Simulation summary

formula & symmetry & case & method & remark & result & experiment \\
\hline
Sc$_6$Ga$_2$N & Fm$\bar{3}$m & - & DFT (PBEsol) & - & computed electronic band gap 0.0 eV & - \\
NaLa2TlS4 & P2/m & - & DFT (PBEsol) & - & hole effective mass (harmonic mean over directions) 0.386 m_0 & - \\
ZnPt$_4$Ni$_2$Pd$_2$ & Imm2 & on the lattice of MgPt4Ni2Pd2 & r²SCAN+rVV10 & - & net magnetic moment μ 0.3 μB/atom & - \\
PdAuAgSn2 & P3m1 & - & DFT (PBEsol) & without LO-TO splitting & highest-frequency Γ mode without LO–TO splitting 177 cm-1 & - \\
C$_{16}$H$_{22}$O$_8$ & P$\bar{1}$ & at 1 GPa & r²SCAN+D3(BJ) & doubtful: two programs disagree under rVV10 & unit cell dimension a 6.387 Å; volumetric change -6.073 % & C16H22O8 (P-1): a = 7.752, b = 9.354, c = 6.814 Å (293 K, X-ray diffraction, on the paper's own axes) \\
EuNiSnGe$_2$ & I4mm & - & PBEsol+SOC & - & net magnetic moment μ 1.4 μB/atom & - \\
AgCNS & C2/c & +1.5% uniaxial strain along [100] & r2SCAN meta-GGA & - & CBM effective mass 0.74 m_0 & - \\
anti-K2NiF4-type K$_4$OBr$_2$ & - & +3% uniaxial strain along [110] & DFT (PBEsol) & - & strain-induced change in total energy 1.685 meV per atom; tension-positive uniaxial stress 0.611 GPa & - \\